Computed values

Within PBE, GeTi2O6 in C2 is found to have a Debye temperature from elastic wave velocities of 287.9 K.
Within r²SCAN, B2 cobalt monosilicide is found to have a Debye temperature from elastic wave velocities of 539.8 K. Experiment gives CoSi (B20, P213) a Debye temperature of 625 K (from elastic constants).
Within PBEsol, Cd2S3SeZn2 in P3m1 is found to have a Debye temperature from elastic wave velocities of 252.1 K.
AsB3Ga2N4 in Imm2 was studied in MACE-MPA-0 (machine-learned potential) (remark: doubtful: it relaxed to a cell whose proportions differ from the given one's by over 8%), where its Debye temperature from elastic wave velocities equals 708.8 K.
Within PBEsol, AlInP2 in P-4m2 is found to have a Debye temperature from elastic wave velocities of 374.5 K.
Within revPBE, IrO4Ta in Cmmm is found to have a Debye temperature from elastic wave velocities of 385.2 K.
ZnSnO3 in C2/m was studied in r²SCAN, where its Debye temperature from elastic wave velocities equals 411.5 K.
Within GFN1-xTB (tight binding), C6GeSn in P-42m is found to have a Debye temperature from elastic wave velocities of 822.1 K.
AlGaIn2Sb4 in Pmm2 was studied in PET-MAD-S 1.6+D3(BJ) (machine-learned potential), where its Debye temperature from elastic wave velocities equals 217.6 K.
Within MACE-MPA-0 (machine-learned potential), MnW in Pm-3m is found to have a Debye temperature from elastic wave velocities of 313.8 K.
Within PBE, GeAlAsSe in P4/mmm is found to have a Debye temperature from elastic wave velocities of 367.7 K.
Mg3S2Te in P3m1 was studied in r²SCAN, where its Debye temperature from elastic wave velocities equals 285.4 K.
Within PBE, L12 FeNi3 is found to have a Debye temperature from elastic wave velocities of 502.0 K. Measurements on FeNi3 (phase not stated) find a Debye temperature of 400 K (calorimetric, approximate value, specific heat).
Within MACE-MPA-0 (machine-learned potential), zinc-blende indium bismuthide is found to have a Debye temperature from elastic wave velocities of 132.7 K. When InBi (P4/nmm) is measured, the Debye temperature is 139.8 K (calorimetric, low-temperature specific heat).
CSi7 in Pmm2 was studied in r²SCAN, where its Debye temperature from elastic wave velocities equals 715.9 K.
Within MACE-MPA-0 (machine-learned potential), AgVS2 in C2/m is found to have a Debye temperature from elastic wave velocities of 312.2 K.
GaIn2N3 in Cm was studied in GFN1-xTB (tight binding), where its Debye temperature from elastic wave velocities equals 319.8 K.
N7Sc4Y3 in R-3m (R-3m order with 43% unlike pairs) was studied in PET-MAD-S 1.6 (machine-learned potential), where its Debye temperature from elastic wave velocities equals 731.5 K.
ZnSiSb2 in R3m was studied in PBE, where its Debye temperature from elastic wave velocities equals 209.6 K.
Within r²SCAN, AlCu2Ti in P4/mmm is found to have a Debye temperature from elastic wave velocities of 415.0 K.
As8OsRu3 in C2/m was studied in PBEsol, where its Debye temperature from elastic wave velocities equals 465.4 K.
Within MACE-MPA-0 (machine-learned potential), Ga2In3P5 in Imm2 is found to have a Debye temperature from elastic wave velocities of 320.4 K.
face-centered cubic nickel was studied in PBEsol, where its Debye temperature from elastic wave velocities equals 514.9 K. Experiment gives Ni (Fm-3m) a Debye temperature of 456 K (calorimetric, specific-heat curve fitting).
Within PET-OMAD-S (machine-learned potential), InN2Sc in I-42d is found to have a Debye temperature from elastic wave velocities of 388.7 K.